Simulation summary

- KClF6 [R-3], (3-1-21) surface: DFT (r2SCAN) surface energy 0.16 J/m2
- NiTiSiO5 [P-1]: r²SCAN+U volume 10.5 Å³/atom
- Cu2TcF6 [P-31m]: DFT (r2SCAN) largest atomic moment 1.69 μB, magnetisation 0.00 T, lead of parallel spins over the best other order -1 meV per magnetic atom
- bcc rhenium: DFT (r2SCAN) volume 14.8 Å³/atom; vs observed: Re (P63/mmc): volume 14.71 Å³/atom (diffraction)
- Cd3Se2S [Cc]: HSE06+D3 calculated least direct gap 1.75 eV, calculated band gap with spin-orbit coupling 1.65 eV, density 5.49 g/cm³, energy above competing phases 3 meV/atom
- Li3AlF6 (lithium hexafluoroaluminate) [C2/m], (001) surface plane: DFT (r2SCAN) (remark: may be polar) surface energy 1.95 J/m2
- Ga2GeSb [R3m], no spin: r²SCAN+rVV10 energy of formation -0.04 eV/atom
- CoTi2WN5 [Cmme]: DFT (r2SCAN) volume 12.9 Å³/atom
- SrSnC [Immm]: DFT (r2SCAN) energy of formation -0.52 eV/atom
- PdPtZn2 [I4/mmm]: DFT (r2SCAN) net moment 0.00 μB/atom
- TiNb2O4 [P1]: r²SCAN+U energy of formation -2.71 eV/atom
- Fe2CoBe7Al2 [R-3m]: DFT (r2SCAN) largest atomic moment 2.36 μB, magnetisation 0.40 T, size of the spin polarisation at Fermi level 8 %, lead of parallel spins over the best other order 13 meV per magnetic atom
- alpha-nickel(II) pyrophosphate: r²SCAN+U (remark: the magnetic order is undecided) largest atomic moment 1.74 μB, magnetisation 0.10 T, lead of parallel spins over the best other order -1 meV per magnetic atom
- KV4O10 [Pma2]: r²SCAN+U bulk modulus 34 GPa
- CuCo3O4 [C2/m]: r²SCAN+U energy of formation -1.11 eV/atom
- Mn3CTe [P-4m2]: DFT (r2SCAN) shear modulus 43 GPa, Young's modulus 108 GPa
- Ti2WO7 [C2/m]: r²SCAN+rVV10 energy of formation -2.87 eV/atom
- Cu2O(SO4) (copper oxysulfate) [C2/c]: hybrid DFT (HSE06) mean altermagnetic splitting in HSE06 0.067 eV
- CrPoI [C2/m]: hybrid DFT (HSE06) calculated band gap 0.93 eV
- Be4NiO3 [P-4m2]: DFT (r2SCAN) density 4.00 g/cm³, energy above competing phases 84 meV/atom, cohesive energy 5.81 eV/atom, states at Fermi level 0.06 per eV per atom
- Sr2CaH6 [P-62m]: DFT (r2SCAN) net moment 0.00 μB/atom
- LiSm2YTe5 [Cmc21]: DFT (r2SCAN) density 6.45 g/cm³, energy above competing phases 104 meV/atom, states at Fermi level 0.03 per eV per atom
- HgAsO3 [P-31m], (10-11) surface plane: r²SCAN+rVV10 surface energy 0.63 J/m2
- InGa7As8 [F-43m]: a photovoltaic cell's simulation (drift-diffusion, with HSE06's gap and AMSET on r²SCAN's bands) cell efficiency under the laser at 450 nm 17.4 %, fill factor under the laser at 450 nm 77 %, short-circuit current per watt under the laser at 450 nm 363 mA/W, open-circuit voltage under the laser at 450 nm 0.62 V
- TaBeB [P42mc]: DFT (r2SCAN) bulk modulus 255 GPa
- CrMnAsF [Pmmn]: r²SCAN+rVV10 energy of formation -1.27 eV/atom
- CF4 (carbon tetrafluoride) [I-42m]: r²SCAN+rVV10 energy of formation -2.04 eV/atom
- MnHf2TaN5 [P1]: DFT (r2SCAN) energy of formation -1.41 eV/atom
- NbBe12 [Cmcm]: DFT (r2SCAN) density 2.97 g/cm³, energy above competing phases -7 meV/atom, cohesive energy 4.16 eV/atom, states at Fermi level 0.14 per eV per atom; vs observed: NbBe12 (I4/mmm): density 2.881 g/cm³ (X-ray density)
- Fe11O16 [P2/m]: r²SCAN+U (remark: the magnetic order is undecided) largest atomic moment 4.00 μB, magnetisation 0.23 T, lead of parallel spins over the best other order -191 meV per magnetic atom
- MgPo (magnesium polonide) [F-43m]: r²SCAN+rVV10 volume 36.4 Å³/atom
- SrFe2O5 [Pbam]: r²SCAN+U energy of formation -1.86 eV/atom